Relaxed structures from a DFT study of interstitial Ti in MoTe2 (P63/mmc)

They can include metastable forms and reference structures, such as a clean host or a free molecule. Learned potentials proposed many of the starting structures, and made any amorphous part.

A periodic cell (Mo18Te36Ti), relaxed in r2SCAN+rVV10 with forces of up to 0.13 eV/Å left:
55
Lattice="10.6266 0 0 5.3133 9.2029 0 0 0 14.1809" pbc="T T T"
Te 1.773 1.025 1.764
Te 5.31 1.026 1.774
Te 8.862 1.028 1.774
Te 3.542 4.091 1.764
Te 7.085 4.096 1.768
Te 10.629 4.091 1.763
Te 5.316 7.16 1.768
Te 8.853 7.16 1.768
Te 12.398 7.156 1.772
Mo 3.534 2.045 3.561
Mo 7.08 2.044 3.56
Mo 10.629 2.045 3.561
Mo 5.307 5.109 3.561
Mo 8.854 5.107 3.56
Mo 12.394 5.102 3.561
Mo 7.079 8.18 3.563
Mo 10.619 8.174 3.56
Mo 14.167 8.175 3.56
Te 5.311 1.025 5.348
Te 8.862 1.026 5.347
Te 12.398 7.155 5.346
Te 1.773 1.026 5.36
Te 3.542 4.091 5.359
Te 7.085 4.096 5.353
Te 10.629 4.092 5.358
Te 5.315 7.159 5.355
Te 8.855 7.158 5.354
Te 7.086 1.935 8.726
Te 10.711 8.229 8.709
Te 14.071 8.239 8.728
Te 3.56 2.037 8.872
Te 10.61 2.04 8.852
Te 5.275 5.101 8.881
Te 8.898 5.094 8.876
Te 12.395 5.134 8.879
Te 7.079 8.233 8.871
Mo 1.766 1.069 10.65
Ti 7.095 6.143 10.65
Mo 5.385 0.982 10.651
Mo 8.81 1.007 10.652
Mo 7.09 3.707 10.651
Mo 3.505 4.08 10.652
Mo 10.667 4.07 10.652
Mo 12.389 7.237 10.654
Mo 4.986 7.363 10.653
Mo 9.192 7.369 10.652
Te 3.56 2.035 12.427
Te 10.611 2.038 12.45
Te 5.275 5.1 12.422
Te 8.899 5.094 12.428
Te 12.395 5.133 12.429
Te 7.079 8.234 12.428
Te 7.086 1.936 12.578
Te 10.711 8.229 12.595
Te 14.071 8.24 12.577

A periodic cell (Mo18Te36Ti, charge -1, atomic moments summing to 0.8 μB), relaxed in r2SCAN+rVV10 with forces of up to 0.16 eV/Å left:
55
Lattice="10.6266 0 0 5.3133 9.2029 0 0 0 14.1809" pbc="T T T"
Te 8.895 7.069 1.528
Te 7.12 4.201 1.601
Te 10.662 4.186 1.639
Te 5.379 7.03 1.648
Te 8.881 1.21 1.655
Te 3.595 3.998 1.694
Te 12.492 7.053 1.739
Te 1.735 0.931 1.841
Te 5.427 0.941 1.814
Mo 3.584 2.002 3.517
Mo 10.599 2.327 3.518
Mo 7.201 2.401 3.516
Mo 5.359 4.968 3.515
Mo 12.464 4.973 3.517
Mo 8.872 5.159 3.516
Mo 10.462 7.842 3.514
Mo 7.335 7.878 3.515
Ti 15.569 8.882 3.519
Mo 12.739 9.03 3.513
Te 1.735 0.929 5.192
Te 5.429 0.94 5.214
Te 3.597 3.999 5.339
Te 12.493 7.055 5.29
Te 8.879 1.208 5.377
Te 7.12 4.2 5.429
Te 10.662 4.186 5.395
Te 5.383 7.029 5.387
Te 8.897 7.07 5.502
Te 3.534 2.035 8.803
Te 7.07 2.049 8.814
Te 10.624 2.047 8.813
Te 5.298 5.111 8.815
Te 8.846 5.112 8.827
Te 12.397 5.113 8.812
Te 7.075 8.182 8.811
Te 10.625 8.179 8.815
Te 14.162 8.189 8.814
Mo 1.77 1.024 10.608
Mo 5.31 1.025 10.608
Mo 8.851 1.037 10.609
Mo 3.539 4.083 10.608
Mo 7.074 4.094 10.61
Mo 10.635 4.094 10.608
Mo 5.314 7.163 10.607
Mo 8.853 7.17 10.609
Mo 12.402 7.161 10.607
Te 3.534 2.035 12.412
Te 7.068 2.048 12.403
Te 10.625 2.047 12.402
Te 5.298 5.111 12.402
Te 8.849 5.111 12.392
Te 12.398 5.112 12.403
Te 7.074 8.182 12.406
Te 10.626 8.178 12.403
Te 14.163 8.188 12.402
